Computed values

With DFT-PBEsol, we obtain for HfN [No. 216] (+2% (110) biaxial strain, out-of-plane dimension fixed) an average distance from each atom to its closest neighbor of 2.136 Å, a shortest N–neighbor distance in the first coordination shell of 2.136 Å and a maximum first-shell N–neighbour separation r$_{max}$ of 2.145 Å.
With DFT-PBEsol, we obtain for ScIrSb [No. 189] an atomic volume of 18.6 Å3/atom.
Calculations on Ge2SbGaSe5 [P3m1] with DFT (LDA) (remark: doubtful: it includes the strain energy of another functional's geometry) yield a ΔH$_f$ of -0.28 eV per atom.
Calculations on HfZr$_2$SnS$_8$ [No. 12] with DFT-PBE yield a computed E$_{gap}$ of 0.00 eV.
With DFT-PBEsol, we obtain for hexagonal LiO (uniaxially strained by -0.5% along [11$\bar{2}$0]) a CBM effective mass of 0.89 m0.
With DFT-PBE, we obtain for CuScO2 [P3m1] (at 4 GPa) a DOS near E$_F$ (about ±0.2 eV) of 0.253 states/eV per atom and an average v$_F$ of 2.101 10⁵ m/s.
Calculations on IrPd$_2$NiGe$_2$ [No. 115] (uniaxially strained by -1.2% along [100]) with DFT-PBE yield a DOS near E$_F$ (about ±0.2 eV) of 0.416 states/eV per atom, a total energy per atom referenced to zero strain of 0.691 meV per atom and an axial stress under uniaxial loading (tensile positive) of -1.055 GPa.
With DFT-PBEsol, we obtain for Ba$_2$ZrRuO$_6$ [No. 123] (remark: doubtful) a net spin moment of 0.07 Bohr magnetons per atom.
With DFT-r2SCAN, we obtain for cubic PbTiO3 [Pm-3m] (remark: doubtful) a CBM effective mass of 0.72 m0.
With MACE-MPA-0 (machine-learned potential), we obtain for TaSi$_3$Ge$_4$ [No. 115] a bulk elastic modulus of 67 GPa.
With DFT-PBE, we obtain for AuAg$_9$In$_2$ [No. 65] (-1.2% biaxial strain parallel to (001)) an atomic volume of 18.4 Å3/atom.
Calculations on MoMn$_3$Cu$_2$C [No. 227] with DFT-PBE yield a maximum atom-resolved spin moment of 2.480 μ_B.
With DFT-r2SCAN, we obtain for Si$_3$ZrO$_8$ [No. 65] an atomic volume of 10.0 Å3/atom.
With GFN1-xTB (tight binding), we obtain for GeSi11 [P-4m2] (+1.2% biaxial strain in the (001) plane) a CBM effective mass of 0.38 m0.
Calculations on CoNb$_2$O$_6$ [No. 136] with DFT-PBE yield a CBM effective mass of 2.84 m0.
Calculations on SnWSeTe$_3$ [No. 156] with rev-vdW-DF2 yield a ΔH$_f$ of -0.02 eV per atom.
With DFT (LDA), we obtain for alpha-HgS a CBM effective mass of 0.79 m0. In experiments on HgS (β, F-43m), the electron mass is 0.028 m_e.
Calculations on Zr4MoC5 [R-3m] (+1.6% uniaxial strain along [0001]) with DFT-r2SCAN yield an atomic volume of 12.6 Å3/atom.
With DFT-PBEsol, we obtain for WO$_3$ [No. 129] (-3% biaxial strain parallel to (001)) a lowest zone-center optical phonon frequency (negative if imaginary) of -157.4 cm^-1.
With SevenNet-0 (machine-learned potential), we obtain for spinel ZnGa$_2$O$_4$ a ΔH$_f$ of -1.81 eV per atom.
Calculations on Ni$_3$Fe [No. 12] (+1% biaxial strain parallel to (001)) with DFT-PBE yield an atomic volume of 11.2 Å3/atom. Experiment gives unstrained Ni3Fe (Pm-3m) a volume of 11.14 Å³/atom (diffraction).
With DFT-PBEsol, we obtain for Ga$_2$PAs [No. 115] (+1% (100) biaxial strain, out-of-plane dimension fixed) a CBM effective mass of 0.06 m0.
Calculations on Cd$_2$SSe [No. 156] with DFT-HSE06 yield a computed E$_{gap}$ of 1.78 eV.
With MACE-MPA-0 (machine-learned potential), we obtain for BiTaO$_4$ [No. 65] (Cmmm symmetry prior to relaxation) an atomic volume of 14.6 Å3/atom. Experiment gives BiTaO4 (Pnna) a volume of 13.72 Å³/atom (diffraction).